Computed values

- Ga5Dy3O12 garnet: r2SCAN+D4 lattice constant a 12.235 Å; vs experiment: a = 12.32 Å (garnet)
- CuAs2O4 (space group P42/mbc): HSE06+D3, on the crystal relaxed again in that (remark: relaxed again to a volume 8% smaller than its ground state's) bulk modulus 41 GPa
- In(OH)3 (space group R-3), on the r2SCAN structure: LC-ωPBE theoretical least direct gap 10.36 eV; vs experiment: In(OH)3 (Im-3): band gap = 5.17 eV
- spinel Sc2CdS4: r2SCAN0 theoretical least direct gap 2.93 eV; vs experiment: band gap = 2.3 eV (spinel)
- wolframite-type MoMnO4: RPBE (remark: in its own antiferromagnetic order) magnetic moment 0.0 μB per atom
- h-MnYO3 (space group P63cm): vdW-DF3-opt2 formation energy -2.9 eV per atom
- body-centered cubic Ba: AM05 isotropic shear modulus 5.85 GPa, isotropic Young's modulus 14.3 GPa, isotropic Poisson's ratio 0.224, elastic constant C11 11.7 GPa, elastic constant C12 7.1 GPa, elastic constant C13 7.1 GPa; vs experiment: shear modulus = 4.86 GPa (A2, 298 K), Young's modulus = 12.65 GPa (polycrystal, 298 K), Poisson's ratio = 0.28 (A2, 298 K), C11 = 12.6 GPa (single crystal), C12 = 8 GPa (single crystal)
- tenorite (CuO): RPBE (remark: without LO-TO splitting) highest zone-center phonon 499 cm⁻¹; vs experiment: highest zone-centre phonon = 625 cm⁻¹ (monoclinic (tenorite), powder, 300 K, Raman spectroscopy)
- marcasite-type RuP2 (space group Pnnm): HSE06 theoretical least direct gap 1.81 eV
- helvite (Mn4Be3Si3O12S): HSE06 theoretical band gap 4.8 eV
- spinel FeCr2S4 (space group Fd-3m): rev-vdW-DF2 longitudinal speed of sound 5.83 km/s, transverse speed of sound 3.12 km/s, Debye temperature 404 K; vs experiment: Debye temperature = 250 K (cubic spinel, Moessbauer Debye temperature, Moessbauer spectroscopy)
- rhombohedral CrBr3: r²SCAN theoretical band gap 2.1 eV; vs experiment: optical gap = 1.48 eV (1.6 K, photoluminescence)
- Li2WO6Te (space group P21/c): r²SCAN cohesive energy 5.05 eV per atom
- defect chalcopyrite Ga2HgSe4: PBEsol volume 25 Å³ per atom
- SnCs2P2Se6 (space group P21/c): revPBE (remark: it relaxed far from the starting structure) theoretical band gap 2.0 eV; vs experiment: band gap = 2.06 eV (monoclinic)
- alpha-Co (space group P63/mmc): HSE06 spin moment of Co 2.25 μB; vs experiment: ordered moment = 1.71 μB (powder, for Co)
- EuKPSe4 (space group P21/m): PBEsol volume 28 Å³ per atom; vs experiment: volume = 29.30 Å³/atom (173 K, diffraction)
- Zn4Si2O7(OH)2·H2O (space group Imm2): revPBE volume 12 Å³ per atom; vs experiment: volume = 11.53 Å³/atom (diffraction)
- BGO (Bi4Ge3O12): LDA theoretical band gap 3.6 eV; vs experiment: band gap = 4.1 eV (eulytite, 298 K, approximate value)
- β-AgI (space group P63mc): r²SCAN formation energy -0.3 eV per atom; vs experiment: formation enthalpy = -14.9 kcal/mol (hexagonal)
- HoMnO3 (space group P63cm): r2SCAN+D3 isotropic shear modulus 79.6 GPa, isotropic Young's modulus 208 GPa, isotropic Poisson's ratio 0.304, elastic constant C11 240 GPa, elastic constant C12 121 GPa, elastic constant C13 138 GPa
- CsCl-type CsBr (space group Pm-3m): vdW-DF3-opt2 formation energy -1.9 eV per atom; vs experiment: formation enthalpy = -394.6 kJ/mol, or -2.045 eV/atom (298 K)
- C40 TaSi2 (space group P6422): RPBE formation energy -0.4 eV per atom; vs experiment: formation enthalpy = -115.9 kJ/mol (298 K)
- SnMn3 (space group P63/mmc): PBE0 spin moment of Mn 4.38 μB; vs experiment: ordered moment = 2.54 μB (single crystal, for Mn, single-crystal neutron diffraction at 300 K)
- IrSi3 (space group P63mc): revTPSS volume 15 Å³ per atom; vs experiment: volume = 13.57 Å³/atom (diffraction)
- spinel In2CdS4, based on the r2SCAN crystal structure: DD-r2SCANH with spin-orbit coupling theoretical least direct gap 2.79 eV; vs experiment: smallest direct gap = 2.62 eV (300 K, absorption)
- scheelite-type MoPbO4: PBE0 elastic constant C33 94.0 GPa, elastic constant C44 25.1 GPa, elastic constant C66 34.2 GPa; vs experiment: C33 = 91.7 GPa (experiment of Coquin 1971), C44 = 26.4 GPa (wulfenite, single crystal, 298 K), C66 = 33.7 GPa (single crystal)
- LiNiPO4 (space group Pnma): PBE spin moment of Ni 1.56 μB; vs experiment: ordered moment = 2.2 μB (olivine, for Ni)
- zinc-blende CuCl (space group F-43m), on the r2SCAN structure: HSE06 theoretical band gap 2.4 eV; vs experiment: band gap = 3.4 eV (4 K)
- RbSb (space group P212121), r2SCAN+rVV10 optimized structure: G₀W₀@r2SCAN theoretical least direct gap 1.54 eV; vs experiment: band gap = 0.88 eV
- RbInS2 (space group C2/c): r²SCAN volume 30 Å³ per atom; vs experiment: volume = 29.33 Å³/atom (diffraction)
- rock-salt CaO (space group Fm-3m): RPBE volume 15 Å³ per atom; vs experiment: volume = 13.97 Å³/atom (293 K, diffraction)